PBE gives ordered PtGe$_{0.5}$Si$_{0.5}$ (Pmc2$_1$) a V/N of 16 A^3/atom.

PET-MAD-S 1.6 (machine-learned potential) predicts that WCrO6 (Pmma) (remark: doubtful: it relaxed to a cell whose proportions differ from the given one's by over 8%) has a V/N of 15 A^3/atom.

EAM (force field) predicts that intermetallic CuAg$_3$ (Pm-3m) has a V/N of 16 A^3/atom.

PET-OMAD-S (machine-learned potential) predicts that ZnBi (Pbca) has a V/N of 26 A^3/atom. When ZnBi (P63mc) is measured, the volume is 33.44 Å³/atom (diffraction).

PBE predicts that intermetallic MnVBi$_2$ (P-3m1) has a V/N of 23 A^3/atom.

rev-vdW-DF2 gives orthorhombic SiP a V/N of 20 A^3/atom. As measured, SiP (Cmc21) has a volume of 20.64 Å³/atom (293 K, diffraction).

PET-OMAD-S (machine-learned potential) predicts that ordered In$_{0.8}$Ga$_{0.2}$P$_{0.4}$Sb$_{0.6}$ (Cm) has a V/N of 29 A^3/atom.

PET-MAD-S 1.6 (machine-learned potential) predicts that hafnium tantalum niobium carbide (HfTa$_2$Nb$_2$C$_5$) (Imm2) has a V/N of 11 A^3/atom.

PET-MAD-S 1.6+D3(BJ) (machine-learned potential) predicts that BaGa2As2 (P21/c) has a V/N of 25 A^3/atom. Experimentally, it has a volume of 25.62 Å³/atom (200 K, diffraction).

vdW-DF-cx predicts that β-Sn (I41/amd) has a V/N of 28 A^3/atom. When Sn (I41/amd) is measured, the volume is 27.05 Å³/atom (diffraction).

LDA predicts that ordered MgAl$_{0.75}$In$_{0.25}$ (R-3m) has a V/N of 20 A^3/atom.

PET-OMAD-S (machine-learned potential) predicts that GeSi2N4 (P21/m) has a V/N of 11 A^3/atom.